Calculated properties

Task: estimate the r2SCAN-L result for Mg6ZnSe3Te4 (R3m, #160).
Answer: computed smallest valence-to-conduction band gap at the same k-point 2.116 eV

Task: estimate the HSE06 hybrid DFT result for ordered Mg0.25Zn0.75S0.25Te0.75 (R3m, #160) (at the lattice parameters of CdZn3STe3).
Answer: computed smallest valence-to-conduction band gap at the same k-point 2.057 eV

Task: estimate the evGW0@r2SCAN result for Sb2O3 (P2_1/c, #14).
Answer: computed smallest valence-to-conduction band gap at the same k-point 3.708 eV
In experiments on Sb2O3 (orthorhombic, Pccn), the optical gap is 3.3 eV.

Q: What does HSE06 hybrid DFT give for ordered Hf0.5Zr0.25Ti0.25O2 (Imm2, #44)?
A: The computed smallest valence-to-conduction band gap at the same k-point is 4.366 eV.

Task: estimate the DD-r2SCANH result for BCl3 (P6_3/m, #176) (3 GPa).
Answer: computed smallest valence-to-conduction band gap at the same k-point 8.081 eV

Q: What does HISS give for ordered Zr0.5Hf0.5Se2 (C2/m, #12)?
A: The computed smallest valence-to-conduction band gap at the same k-point is 1.363 eV.

Q: What does B3LYP give for InGa4AlP6 (P3m1, #156)?
A: The computed smallest valence-to-conduction band gap at the same k-point is 2.252 eV.

Q: What does QSGW give for ordered In0.5Al0.25Ga0.25As0.5Sb0.5 (Pm, #6) (under biaxial strain of -1.5% in the (001) plane)?
A: The computed smallest valence-to-conduction band gap at the same k-point is 0.692 eV.

Q: What does HSE06 hybrid DFT give for Fr2KYCl6 (Fm-3m, #225)?
A: The computed smallest valence-to-conduction band gap at the same k-point is 6.313 eV.

Q: What does DD-RSH-CAM give for NaScCdH6 (P-6, #174)?
A: The computed smallest valence-to-conduction band gap at the same k-point is 4.784 eV.

Task: estimate the M05 result for ordered In0.5Al0.5P0.5As0.5 (Pmm2, #25) (-0.75% strain applied along the [001] axis).
Answer: computed smallest valence-to-conduction band gap at the same k-point 2.490 eV

Q: What does PBEsol+D3 give for AgBC4P2N2 (Cmm2, #35)?
A: The computed smallest valence-to-conduction band gap at the same k-point is 3.232 eV.

Task: estimate the HSE06 hybrid DFT result for CaAg2Se2 (P-3m1, #164).
Answer: computed smallest valence-to-conduction band gap at the same k-point 1.533 eV

Task: estimate the DFT (PBEsol) result for AgCuCdGeS4 (I-4, #82).
Answer: computed smallest valence-to-conduction band gap at the same k-point 0.304 eV

Task: estimate the HSE06 hybrid DFT result for Sn (Cmcm, #63).
Answer: computed smallest valence-to-conduction band gap at the same k-point 0.479 eV
In the lab, Sn (α (gray tin), Fd-3m) shows a band gap of 0.0 eV (zero-gap).

Q: What does HSE06 hybrid DFT give for Pb4Mg2S3Se3 (C2/m) (on the lattice of Pb4Cd2S3Se3)?
A: The computed smallest valence-to-conduction band gap at the same k-point is 1.313 eV.

Q: What does DFT-LDA give for Cu2ZnBr4 (P-42m, #111) (1.5 GPa)?
A: The computed smallest valence-to-conduction band gap at the same k-point is 0.994 eV.

Task: estimate the HSE06 hybrid DFT result for SrO (P63/mmc) (on the lattice of BaO).
Answer: computed smallest valence-to-conduction band gap at the same k-point 3.269 eV
In experiments on unstrained SrO (NaCl structure, Fm-3m), the smallest direct gap is 5.79 eV (2 K, at X).

Q: What does HSE06 hybrid DFT give for InAl3SbAs3 (P3m1)?
A: The computed smallest valence-to-conduction band gap at the same k-point is 1.186 eV.

Q: What does DFT-LDA give for MgZnSe2 (R-3m)?
A: The computed smallest valence-to-conduction band gap at the same k-point is 0.552 eV.

Task: estimate the HSE06 hybrid DFT result for 2H-MoTe2 (P6_3/mmc, #194).
Answer: computed smallest valence-to-conduction band gap at the same k-point 1.422 eV
Measurements on it find a smallest direct gap of 1.06 eV (spectroscopic ellipsometry).

Q: What does HSE06 hybrid DFT give for Li4SrAs2 (R-3m, #166) (at the lattice parameters of Li4SrP2)?
A: The computed smallest valence-to-conduction band gap at the same k-point is 2.274 eV.

Q: What does HSE06 hybrid DFT give for SrScAlTeSe3 (Aem2, #39)?
A: The computed smallest valence-to-conduction band gap at the same k-point is 2.996 eV.

Task: estimate the WC result for CsAuMgTe2 (Cmme, #67) (under biaxial strain of +1.5% in the (010) plane).
Answer: computed smallest valence-to-conduction band gap at the same k-point 2.407 eV

Task: estimate the HSE06 hybrid DFT result for ordered In0.25Al0.75As (P3m1, #156).
Answer: computed smallest valence-to-conduction band gap at the same k-point 1.802 eV

Task: estimate the evGW@r2SCAN result for beta-cristobalite-type GeO2 (I-42d, #122) (under biaxial strain of +3% in the (001) plane).
Answer: computed smallest valence-to-conduction band gap at the same k-point 8.135 eV
In experiments on unstrained GeO2 (rutile, P42/mnm), the band gap is 4.68 eV (10 K, optical absorption).

Task: estimate the ωB97X result for Ca2SeF2 (I4/mmm).
Answer: computed smallest valence-to-conduction band gap at the same k-point 8.826 eV

Task: estimate the HSE06 hybrid DFT result for AgInSnTe3Se (P1, #1).
Answer: computed smallest valence-to-conduction band gap at the same k-point 1.386 eV

Task: estimate the r2SCAN0+SOC result for Ga2Al2B3P7 (I-4m2, #119) (at the lattice parameters of Ga2Al2B3As7).
Answer: computed smallest valence-to-conduction band gap at the same k-point 2.511 eV

Task: estimate the rVV10 result for SnBr2I2 (C2/c, #15) (3 GPa).
Answer: computed smallest valence-to-conduction band gap at the same k-point 1.247 eV

Q: What does HSE06 hybrid DFT give for rock-salt GaN?
A: The computed smallest valence-to-conduction band gap at the same k-point is 4.099 eV.
In experiments on GaN (2H, P63mc), the band gap is 3.4 eV.

Q: What does r2SCAN meta-GGA give for A-type Y2O3?
A: The computed smallest valence-to-conduction band gap at the same k-point is 5.165 eV.
Measurements on Y2O3 (cubic, Ia-3) find a band gap of 5.6 eV.